Q: What does r2SCAN meta-GGA give for Cu2AgCd3Mg2 (C222, #21)?
A: The a is 5.833 Å, the lattice parameter b is 8.182 Å, the length of lattice vector c is 5.813 Å, the density is 7.432 g/cm3 and the mean distance to the closest neighbouring atom is 2.862 Å.

Q: What does PBEsol+DMFT give for WMoZrN3 (Imm2, #44) (on the lattice of ZrMoCrN3)?
A: The largest long-lived d-shell local moment in the paramagnetic state is 0.153 μB, the max. d-shell μ_inst is 1.650 μB and the quasiparticle mass enhancement 1/Z is 1.080.

Q: What does DFT (PBEsol) give for Tl2WOF5 (I4mm, #107) (remark: doubtful: the average over energy may be far from the value at the Fermi level itself, and can even change the other way)?
A: The density of states within about 0.2 eV of the Fermi energy is 0.608 states/eV per atom.

Q: What does HSE06 hybrid DFT give for La6GeBi2 (Amm2, #38) (remark: doubtful: it includes the strain energy of another functional's geometry)?
A: The ΔH_f is -0.83 eV atom⁻¹.

Q: What does HISS give for Pt5PdB2 (Immm, #71)?
A: The calculated band gap is 0.00 eV.

Task: estimate the PET-OMat-S+D3(BJ) (machine-learned potential) result for CH8N4O4S (P-1, #2) (at 2 GPa).
Answer: V/N 8.0 A^3/atom

Q: What does PBEsol+DMFT give for TaTiZr4N6 (Amm2, #38) (+2% biaxial strain in the (100) plane, other dimensions held)?
A: The largest long-lived d-shell local moment in the paramagnetic state is 0.070 μB, the max. d-shell μ_inst is 1.424 μB and the quasiparticle mass enhancement 1/Z is 1.040.

Q: What does DFT (PBEsol) give for Mo3Ni2O8 (P6_3mc, #186) (+2% uniaxial strain along [0001], other dimensions held) (remark: doubtful: a label or description may not fit the structure that was computed)?
A: The net spin moment is 0.30 μ_B/atom.

Task: estimate the HSE06 hybrid DFT result for rock-salt YSe.
Answer: V/N 23.6 A^3/atom
When YSe (Fm-3m) is measured, the volume is 23.76 Å³/atom (diffraction).

Q: What does r2SCAN+D3(BJ) give for C9H9ClO3 (P2_1, #4) (at 1 GPa)?
A: The calculated band gap is 3.32 eV.

Q: What does MACE-MPA-0 (machine-learned potential) give for Ga2PtNiZr8 (P422, #89)?
A: The ΔH_f is -0.50 eV atom⁻¹.

Task: estimate the DFT (PBEsol) result for SnPd4U (F-43m, #216).
Answer: spin polarization P close to the Fermi level 60.54 %, Hill shear modulus 52.87 GPa, Hill-averaged Young's modulus 143.1 GPa, C44 65.39 GPa, transverse sound velocity v_t of the polycrystalline aggregate 2.066 km/s and Debye temperature from elastic wave velocities 266.6 K